| compound | space group | experimental value | theory | remark | energy of formation [eV/atom] |
|---|---|---|---|---|---|
| La3Cd2Sn2 | Immm | - | MS2 | doubtful: it includes the strain energy of another functional's geometry | -0.6 |
| SnGeSTe | R3m | - | r2SCAN | - | -0.2 |
| PdNi4AlP | P4/mmm | - | HSE06 | doubtful: it includes the strain energy of another functional's geometry | -0.6 |
| La2AgCu | Amm2 | - | r2SCAN+D3(BJ)-ATM+SOC | - | -0.2 |
| YRhCoP2 | I-4m2 | - | SevenNet-0 (machine-learned potential) | not the ground state | -1.0 |
| NiAsTe | Pmn21 | - | SevenNet-l3i5 (machine-learned potential) | - | -0.2 |
| YZrIn2 | Fm-3m | - | WC | - | -0.3 |
| Ni5Li | P4/mmm | - | HSE06 | - | 0.0 |
| Cd4SSe2Te | R3m | - | rev-vdW-DF2 | - | -0.5 |
| Zn3AsCl3 | Pm | - | WC | - | -0.8 |
| Sr2Sc2InGa | Imma | - | r2SCAN | - | -0.5 |
| InGa2BPN3 | Cm | - | PET-OMAD-S (machine-learned potential) | - | -0.2 |
| SiS2 (silicon(IV) sulfide) | Pna21 | SiS2 (Ibam): formation enthalpy -250.6 kJ/mol, or -0.8658 eV/atom (298 K) | LDA | - | -0.7 |
| Sr2TiO4 | Pbam | Sr2TiO4 (I4/mmm): formation enthalpy -2288 kJ/mol (298 K, Kubaschewski's thermochemical tables) | LDA | doubtful: it includes the strain energy of another functional's geometry | -3.5 |
| AuInAg2 | P4/mmm | - | PBEsol | - | 0.0 |
| LaPt5Al2 | I4/mmm | - | RPA@r2SCAN | - | -1.0 |